## LaCoO3 in R-3c
r2SCAN results
mean atomic volume: 11 Å^3/atom
experimental value: LaCoO3 (Pm-3m): volume = 11.15 Å³/atom (diffraction)

## trigonal Mn2SnS6 in #164
rVV10 results
mean atomic volume: 20 Å^3/atom